Computed values

Compound & Space group & Method & Result & experimental value \\
\hline
Na$_{2}$AgP & No. 63 & r²SCAN & G 19 GPa; elastic modulus 48 GPa & - \\
Ni$_{2}$V$_{2}$O$_{7}$ & No. 14 & r²SCAN & mean atomic volume 11.2 Å³/atom & volume 11.33 Å³/atom (diffraction) \\